Simulation summary

formula	space group	system	lab value	theory	volume [Å³/atom]
Te3Y2	Fddd	-	-	r2SCAN	35.4
InLaMgSr	P4mm	-	-	HSE06	33.2
Cd4SeTe3	Amm2	-	-	r2SCAN	35.3
Al3Au2Zn	P4/mmm	-	-	PBEsol	16.1
GeSe2	P41212	-	-	PET-MAD-S 1.6 (machine-learned potential)	27.6
Ag4BaIn4Sr3	Pm	-	-	PBEsol	27.1
Ba2O6SbV	Fm-3m	-	-	PET-OMat-S (machine-learned potential)	13.9
CSi7	P-4m2	(001) in-plane biaxial strain of +1%	-	MEAM (force field)	17.8
SiSn	Imm2	-3% uniaxial strain along [001]	-	SCAN+rVV10	27.8
FeNiP	P-62m	-	-	r2SCAN	11.1
In2O3	Pbcn	(001) in-plane biaxial strain of +3%	unstrained In2O3 (R-3c): volume = 12.61 Å³/atom (diffraction)	PBEsol	12.8
C2Ge3Si5	R3m	-	-	LDA	16.2
AsIn3NSb	P3m1	-0.5% uniaxial deformation along [1-100]	-	MACE-MPA-0 (machine-learned potential)	26.6
WC-type NbN	P-6m2	at 2.5 GPa	NbN (P-6m2) at ambient pressure: volume = 10.44 Å³/atom (diffraction)	r2SCAN	10.8
RbAgO2	Pmmm	-	-	vdW-DF-C09	16.7
Cu4Ga2NiPt5	C2/m	pressurized to 4 GPa	-	r2SCAN	13.2
MgPtSi	P4/nmm	-	-	PET-OMAD-S (machine-learned potential)	17.3
Fe2InNb	Fm-3m	(110) in-plane biaxial strain of -1%	-	OFR2	13.7
PdIn2	P4/mmm	-	-	r2SCAN-L	21.8
CaCdOS	P63mc	-	-	MACE-MPA-0+D3(BJ) (machine-learned potential)	19.4
Ba4Se8SiSn	Pm	-	-	r2SCAN	32.3
NbNi5	F-43m	at 4 GPa	-	LDA	11.0
AuBi3Ca6Cu2	Immm	-	-	vdW-DF3-opt2	26.1
AuC2Y	Amm2	-	-	r2SCAN	14.8